| Crystal | Symmetry | Case | expt. | Functional | Result |
|---|---|---|---|---|---|
| silver thioaluminate (AgAlS₂) | #166 | biaxially strained by +2% in the (0001) plane | unstrained AgAlS2 (I-42d): band gap = 3.19 eV (single crystal, 300 K, thermoreflectance) | mTASK | calculated band gap E_g 3.45 eV |
| Mg₃HgO₄ | #44 | - | - | PBEsol | electron effective mass 0.24 m0 |
| Ti2LiAl3 | Cmmm | - | - | HSE06 | calculated band gap E_g 0.00 eV |
| Ag₂Cu₂TiTe₄ | #121 | - | - | r²SCAN | minimum optical phonon frequency ω_min at the Γ point (imaginary modes negative) 45.12 cm⁻¹ |
| CrB-type scandium monosilicide | - | - | band gap = 0 eV (metallic, no gap) | PBEsol | calculated band gap E_g 0.00 eV |
| Nb₃Rh | #225 | - | - | PBEsol | ΔE_f -0.22 eV/atom |
| CeCuOS | #129 | - | - | BEEF-vdW | calculated band gap E_g 0.00 eV |
| W5NbAl2 | P-4m2 | - | - | PBEsol | minimum optical phonon frequency ω_min at the Γ point (imaginary modes negative) 123.0 cm⁻¹; basal-plane ρ_e-ph at 300 K 24.09 uOhm cm; c-axis ρ_e-ph at 300 K 23.83 uOhm cm; dimensionless electron–phonon coupling λ_el-ph 0.260; electronic mean free path ℓ at 300 K 8.633 nm |